Calculated properties

## BaPbTiSe4 [P21/m]
GGA-PBEsol results
formation energy: -1.2 eV per atom

## IrCo3Ag [R3m]
BEEF-vdW results
volume: 13 Å³ per atom

## double perovskite tricalcium tungstate, +2.4% strain along [100], no Poisson relaxation
MS2 results
remark: doubtful
hole mass (harmonic mean over directions): 4.191 m_e

## LuScMn4C4 [F222], +1.2% biaxial strain parallel to (001)
r2SCAN meta-GGA results
density of states within about 0.2 eV of the Fermi level: 0.715 states/eV per atom
energy relative to the unstrained cell: 3.850 meV/atom
mean in-plane stress, positive in tension: 4.664 GPa

## In3Te4 [R-3m], +1.6% strain along [1-100], no Poisson relaxation
rVV10 results
calculated band gap: 0.0 eV

## tetragonal chromium monoboride, under 10 GPa
r2SCAN meta-GGA results
lattice constant a: 2.874 Å
lattice constant c: 15.46 Å
density: 6.532 g/cm³
mean distance to the nearest neighbour: 1.941 Å
shortest distance from Cr to its first shell of neighbours: 2.125 Å
longest distance from Cr to its first shell of neighbours: 2.232 Å
lab value: CrB (MoB type (low-temperature modification), I41/amd) at ambient pressure: a = 2.94, c = 15.72 Å; CrB (tetragonal, I41/amd) at ambient pressure: density 6200 kg/m³, or 6.2 g/cm³

## Cu3AsTe4 [I-42m]
GGA-PBEsol results
volume: 26 Å³ per atom

## La2Cu2Au3 [C2/m], at 3 GPa
r2SCAN meta-GGA results
density of states within about 0.2 eV of the Fermi level: 0.557 states/eV per atom

## Co4NiPd3 [R-3m]
AM05 results
remark: doubtful: it includes the strain energy of another functional's geometry
formation energy: 0.1 eV per atom

## ZrPtSe4 [P2/m]
r2SCAN+D3(BJ) results
lattice constant a: 6.062 Å
lattice constant b: 3.758 Å
lattice constant c: 6.161 Å
density: 7.129 g/cm³
mean distance to the nearest neighbour: 2.574 Å
β of the conventional cell: 92.17 °

## BaSrZn2Sn2 [P-3m1], -2.4% biaxial strain parallel to (0001)
MACE-MPA-0 (machine-learned potential) results
volume: 30 Å³ per atom

## CuMnO2 [P-1], +2% strain along [100], no Poisson relaxation
vdW-DF2 results
electron effective mass: 1.15 electron masses

## Co2Cu2Ni3 [Cm]
HISS results
calculated band gap: 0.0 eV

## Zr3Ir4Ge4 [Immm]
GGA-PBEsol results
density of states within about 0.4 eV of the Fermi level: 0.483 states/eV per atom

## W2Mo2SeTe7 [P3m1]
GW (G0W0 from r2SCAN) results
calculated band gap: 0.8 eV

## trimanganese silicide [Pm-3m]
PET-OMat-S (machine-learned potential) results
volume: 12 Å³ per atom
lab value: Mn3Si (Fm-3m): volume 11.71 Å³/atom (diffraction)